First-principles data

Hf3O [R32] by r2SCAN meta-GGA -> volume 17.1 Å³ per atom
CaZrO3 [P4mm] by r2SCAN meta-GGA -> volume 14.2 Å³ per atom [experiment: CaZrO3 (Pm-3m): volume 12.99 Å³/atom (diffraction)]
Sc3Pd2Zn [P4/mmm] by r2SCAN meta-GGA -> volume 18.0 Å³ per atom
K2PaPuO6 [P4/mmm] by r2SCAN+U -> volume 16.0 Å³ per atom
LaScGa4 [P6/mmm] by r2SCAN meta-GGA -> volume 20.3 Å³ per atom
LiAgZnF4 [Imma] by r2SCAN meta-GGA -> volume 12.7 Å³ per atom
Sr2Mg3In4 [Cmce] by r2SCAN meta-GGA -> volume 27.8 Å³ per atom
LaYBr6 [C2/m] by r2SCAN+rVV10 -> volume 35.3 Å³ per atom
Sc3Pt4Si4 [Immm] by r2SCAN meta-GGA -> volume 16.1 Å³ per atom
ordered In0.5GaAl0.5S3 [C2/c] by r2SCAN meta-GGA -> volume 20.4 Å³ per atom
RhAsTe [Pca21] by r2SCAN meta-GGA -> volume 19.9 Å³ per atom
KRu2P2 [I4/mmm] by r2SCAN meta-GGA -> volume 20.2 Å³ per atom
ZrPt2Zn3 [P6/mmm] by r2SCAN meta-GGA -> volume 16.0 Å³ per atom
Hf2MnFe5B2 [P4/mbm] by r2SCAN meta-GGA -> volume 11.8 Å³ per atom
PtZnSn [Pnma] by r2SCAN meta-GGA -> volume 19.7 Å³ per atom
Cs2KHTe [P4/mmm] by r2SCAN+rVV10 -> volume 36.9 Å³ per atom
SrAgScSe3 [Pnma] by r2SCAN meta-GGA -> volume 24.3 Å³ per atom
NbNi4Al3 [R-3m] by r2SCAN meta-GGA -> volume 12.5 Å³ per atom
KCuPuSeS2 [P21/m] by r2SCAN+rVV10 -> volume 25.1 Å³ per atom
Sr2Au6Al3 [R-3c] by r2SCAN meta-GGA -> volume 20.6 Å³ per atom
La3Ni2As2N3 [I4/mmm] by r2SCAN meta-GGA -> volume 16.5 Å³ per atom
ScNiZn2 [F-43m] by r2SCAN meta-GGA -> volume 14.5 Å³ per atom
C4H12FNO4Os [Aem2] by r2SCAN+rVV10 -> volume 9.1 Å³ per atom
BaIn2Bi [P4/mmm] by r2SCAN+rVV10 -> volume 31.8 Å³ per atom